Simulation summary

Task: estimate the r2SCAN+SOC result for PtNiTi2 (space group No. 25) (at a pressure of 2 GPa).
Answer: V/N 14 Å^3/atom

Task: estimate the PBEsol result for LuAlO3 (LuAP) (space group No. 160).
Answer: V/N 10 Å^3/atom

Q: What does LDA+U give for NpOI (space group No. 129)?
A: The V/N is 24 Å^3/atom.
Experimentally, it has a volume of 25.14 Å³/atom (diffraction).

Task: estimate the TASK result for V2Mg3S8 (space group No. 166).
Answer: theoretical Eg^dir 1.214 eV

Q: What does HSE06 give for TaTiScO6 (space group No. 163)?
A: The theoretical Eg^dir is 4.769 eV and the direction-averaged hole mass mh (harmonic mean) is 1.129 m_0.

Task: estimate the PET-OMat-S (machine-learned potential) result for NiTi7 (space group No. 229).
Answer: isotropic aggregate VP 4.806 km/s, transverse sound velocity vt of the polycrystalline aggregate 1.235 km/s and elastic Debye temperature θD 166.2 K

Task: estimate the MS-B86bl result for Mg2Au5P2 (space group P4/mmm) (on the lattice of Mg2Pd5P2).
Answer: density of states within about 0.2 eV of the Fermi energy 0.201 states/eV per atom

Q: What does MEAM (force field) give for NiCoFe5 (space group No. 8) (biaxial ε∥ = -1.5%, (100) plane)?
A: The V/N is 12 Å^3/atom.